Calculated properties

VAlTe2O8 in P2_1/c, no. 14 was studied in B3LYP, where its theoretical direct gap Eg^dir equals 4.67 eV. As measured, it has a band gap of 2.9 eV (UV-vis diffuse reflectance).
Sr2SnSe5 in P21212 was studied in r²SCAN0, where its theoretical direct gap Eg^dir equals 2.86 eV.
Tl3AsS4 in Pnma, no. 62 was studied in HSE06, corrected for spin-orbit coupling, where its theoretical direct gap Eg^dir equals 2.60 eV. As measured, it has a band gap of 1.8 eV.
scheelite WCaO4 (on the r2SCAN structure) was studied in HISS, where its theoretical direct gap Eg^dir equals 6.48 eV.